Simulation summary

| Compound | Space group | measured | Functional | Result |
|---|---|---|---|---|
| NaLuP₂S₆ | P-1 | volume = 21.83 Å³/atom (298 K, diffraction) | r²SCAN | volume 22.3 Å³/atom |
| Pt₂Sn₃ | P6₃/mmc | volume = 21.08 Å³/atom (diffraction) | r²SCAN | volume 23.6 Å³/atom |
| LiCa₂Zn | P4/mmm | - | r²SCAN | magnetic moment 0.00 μB/atom |
| Li2BeOF2 | Cmc21 | - | PBE0 | calculated band gap 8.53 eV |
| NiFeOF3 | P21 | - | r2SCAN+U | magnetic moment 0.00 μB/atom |
| Mn(HCO₃)₂ | P2₁/c | - | r2SCAN+U+rVV10 | volume 9.3 Å³/atom |
| Ca2TiSiO6 | Fm-3m | - | r2SCANh | formation energy -3.31 eV/atom |
| Cs₂SrCl₄ | I4/mmm | - | r2SCAN+rVV10 | density 3.06 g/cm³; energy above competing phases 41 meV/atom; cohesive energy 3.82 eV/atom |